First-principles data

As measured, unstrained PbTiO3 (P4mm) has a volume of 12.62 Å³/atom (298 K, diffraction). MACE-MPA-0 (machine-learned potential) predicts that PbTiO3 in R3m (+1% uniaxial strain along [0001]) has a cell volume per atom of 13.1 Å^3/atom. GGA-PBE gives a freestanding sheet of gallium telluride (GaTe) a mean 2D Young's modulus of 53.84 N/m. GGA-PBE predicts that ZrTiGe2 in Amm2 (+1.5% uniaxial strain along [100]) has a cell volume per atom of 17.9 Å^3/atom. In experiments on unstrained PbS0.5Se0.5 (alloy, Fm-3m), the band gap is 0.33 eV (300 K). GGA-PBEsol gives ordered PbS0.5Se0.5 in #166 ((0001) biaxial strain, ε∥ = +4.5%, ε⊥ = 0) a theoretical energy band gap of 0.23 eV. rSCAN gives strontium lead titanium oxide (Sr2PbTiO6) in #99 (remark: doubtful: it includes the strain energy of another functional's geometry) an energy relative to the P4/mmm phase of -13.59 meV atom⁻¹. GGA-PBEsol predicts that indium gallium nitride (InGa2N3) in #156 has a theoretical energy band gap of 0.30 eV. AM05 predicts that Cd2Au in I4/mcm has a DOS within ~0.2 eV of EF of 0.345 states/eV per atom. GGA-PBE predicts that manganese sulfide (Mn3S4) in #227 (remark: not the ground state) has an enthalpy of formation of -0.53 eV atom⁻¹.